formula	space group	case	functional	remark	result	lab value
La3Zn2	I4/mmm, No. 139	-	GGA-PBEsol	-	N(E) within ~0.4 eV of EF 1.011 states/eV per atom	-
HfRe3S4Te4	R3m, No. 160	neutral native Hf interstitial (Hf_i), 24-atom cell, from the pure elements	GGA-PBEsol	-	E_f 0.09 eV	-
Y3Rh9Sn3Si2	P-62m	Lu substituting for Y, 1 in 6	r2SCAN+SOC	doubtful: it includes the strain energy of another functional's geometry	substitutional energy -0.03 eV	-
MgTi3N	R-3m	Hf substituting for Ti, 1 in 21	r²SCAN	-	substitutional energy 0.27 eV	-
Ca2O4Ti	Fddd, No. 70	neutral Ti-on-Ca antisite (Ti_Ca), 28-atom cell, from the pure elements	r²SCAN	-	E_f 2.64 eV	-
CaYPt2	P4/mmm	(110) surface, 7.3 Å film	MS-PBEl	-	work function 3.18 eV	-
TiAl3-type Pd3Ta	-	-	r²SCAN	-	lattice parameter a 11.68 Å; unit-cell edge length c 8.010 Å	a = 3.88, c = 7.978 Å (diffraction)
HgMg2Se4Zn	I-42m, No. 121	Cu at the Mg position (Cu_Mg), 1 in 8	GGA-PBEsol	doubtful	M_tot per cell 0.396 Bohr magnetons; largest local spin magnetic moment μ_spin 0.114 Bohr magnetons	-